{"formula": "CuSe", "sg": "P4/nmm", "case": "sheet, 2 layers", "xc": "PBE+D3", "density of states within about 0.2 eV of the Fermi energy [states/eV per atom]": 0.665}
{"formula": "H4MgCdO4", "sg": "C2/m, #12", "case": "ultrathin sheet, 1-layer", "xc": "r2SCAN+D3(BJ)", "electron affinity χ [eV]": 1.2}
{"formula": "brownmillerite barium indate", "xc": "DFT (PBE)", "cell volume per atom [Å3/atom]": 18, "measured": "volume 16.97 Å³/atom (diffraction)"}
{"formula": "rutile cobalt(II) fluoride", "case": "F_i⁰ defect, supercell of 24 atoms", "xc": "DFT (PBE)", "total spin magnetic moment of the cell [μB]": 25, "largest local spin magnetic moment μ_spin [μB]": 2.759}